- SnSi3 (#156), phosphorus at the tin position (P_Sn), substituted fraction x = 1/9: DFT-LDA (remark: doubtful: it includes the strain energy of another functional's geometry) ΔE_sub -0.31 eV
- Pb3SSe2 (#139), arsenic at the selenium position (As_Se), substituted fraction x = 1/10: vdW-DF-C09 (remark: doubtful: it includes the strain energy of another functional's geometry) ΔE_sub 1.76 eV
- NbCrN (#129), bismuth at the niobium position (Bi_Nb), 12.5% Bi doping: rSCAN D(E) averaged from about 0.4 eV below to about 0.4 eV above EF 0.412 states/eV per atom
- In6Te2Se3S (#8): PBE+D3(BJ) hole eff. mass (directional harmonic avg.) 0.150 m₀
- HgZnS2 (#160): HSE06@PBE calculated Eg 1.34 eV
- In5P4As (#160): DFT (PBE) GH 29.59 GPa, Young's modulus (Voigt–Reuss–Hill average) 75.66 GPa, elastic constant C11 102.3 GPa, elastic constant C12 37.01 GPa
- IrPtAl3 (#156): DFT (PBE) volume per atom 16.1 A^3/atom
- rutile-type ZrO2 (#136), chlorine at the oxygen position (Cl_O), substituted fraction x = 1/16: r2SCAN meta-GGA lattice constant a 4.943 Å, c-axis lattice parameter 3.284 Å, avg. dopant–NN distance (3 neighbors) 2.544 Å, lattice volume change on a per-atom basis 3.874 %
- Ga3AlN2As2 (P3m1), Sn substituting for Al, 1 in 4: DFT (PBE) ΔE_sub 2.00 eV
- MgIr2Si (#225), neutral magnesium-on-silicon antisite defect (Mg_Si), 32 atoms per supercell: r2SCAN meta-GGA D(E) averaged from about 0.4 eV below to about 0.4 eV above EF 0.127 states/eV per atom
- EuCo2Al9 (#191), neutral native aluminum interstitial (Al_i), 24 atoms per supercell, pure elements as reference: DFT (PBE) formation enthalpy 2.01 eV
- MnPtPd2Ni4 (#99), silver at the platinum position (Ag_Pt), substituted fraction x = 1/4: r2SCAN meta-GGA D(E) averaged from about 0.4 eV below to about 0.4 eV above EF 0.867 states/eV per atom, electron spin polarization in an energy window around EF -56.81 %, net spin magnetisation per cell 31.2 Bohr magnetons, largest on-site spin moment 3.800 Bohr magnetons
- PdTeSe (#156): DFT (PBE) D(E) averaged from about 0.4 eV below to about 0.4 eV above EF 0.412 states/eV per atom
- Mg3ZnO4 (#12), (010) surface plane, 4.5 Å thick layer: DFT (PBEsol) ionization energy 4.32 eV
- Pb4S2SeTe (#160), neutral selenium-on-tellurium antisite defect (Se_Te), 32 atoms per supercell, pure elements as reference: optB88-vdW (remark: doubtful: it includes the strain energy of another functional's geometry) formation enthalpy -0.47 eV
- Cs2Sn2Cl3Br3 (#38): DFT (PBE) ρ 3.689 g/cc, mean nearest-neighbour distance 2.963 Å, lattice constant a 5.986 Å, lattice constant b 11.36 Å, c-axis lattice parameter 11.24 Å, average nearest-neighbor distance around Sn (CN = 6) 2.931 Å
- ZnSiO3 (#12), (100) surface plane, 19.9 Å thick layer: DFT (PBE) ionization energy 6.43 eV
- HgZn3S4 (#115), bismuth at the sulfur position (Bi_S) (next to 4 Zn), +1.2% biaxial strain in the (001) plane (indexed on the ordered cell), 1 in 16: DFT (PBEsol) lattice constant a 3.903 Å, c-axis lattice parameter 11.19 Å, avg. dopant–NN distance (4 neighbors) 2.617 Å, lattice volume change on a per-atom basis 2.578 %
- TiNbC2 (#166), (11-20) surface plane, 7.7 Å thick layer: DFT (PBE) D(E) averaged from about 0.2 eV below to about 0.2 eV above EF 0.334 states/eV per atom
- Ru3Al2Si (#164): DFT (PBEsol) calculated Eg 0.00 eV
- Pb4SnSe4Te (#160), (11-20) surface plane, 6.5 Å thick layer: DFT (PBE) calculated min. direct gap 0.579 eV [measured: bulk Pb4SnSe4Te (alloy, Fm-3m): band gap = 0.14 eV (300 K, handbook value)]
- Ru2Ni2SiGe (P3m1): DFT (PBE) volume per atom 12.6 A^3/atom
- Bi3SbSeTe5 (Cm), sheet, 3 layers: r²SCAN+D3(BJ) (remark: doubtful) electron affinity 4.24 eV
- Ta3Ge4Si2 (#21), (001) surface plane, 6.7 Å thick layer: DFT (PBE) (remark: doubtful: it includes the strain energy of another functional's geometry) E_surf 1.74 J m-2
- InGa2PSbAs (#1): HSE06@PBE calculated Eg 0.80 eV
- wolframite InTaO4 (P2/c), (001) surface, 10.4 Å film: r2SCAN meta-GGA E_surf 1.53 J m-2
- 2H-WTe2, two-dimensional (2D) nanosheet, 1L nanosheet: rev-vdW-DF2 hole eff. mass (directional harmonic avg.) 0.423 m₀
- Sn4Si4C5Ge3 (#6), neutral missing tin atom (v_Sn) (site 1 of 4), 32 atoms per supercell, pure elements as reference: DFT-LDA (remark: doubtful: it includes the strain energy of another functional's geometry) formation enthalpy 2.84 eV
- PtNi2 (#71), (001) surface plane, 3.9 Å thick layer: PET-OMat-S (machine-learned potential) E_surf 2.01 J m-2
- GeSe2 (Fdd2): DFT (PBE) volume per atom 33.7 A^3/atom
- WV3O8 (Pmm2), N substituting for O (site 5 of 6), 12.5% N: HSEsol net spin magnetisation per cell 3.999 Bohr magnetons, largest on-site spin moment 1.536 Bohr magnetons
- HfZrSi2O8 (#119): DFT (PBE) calculated Eg 4.68 eV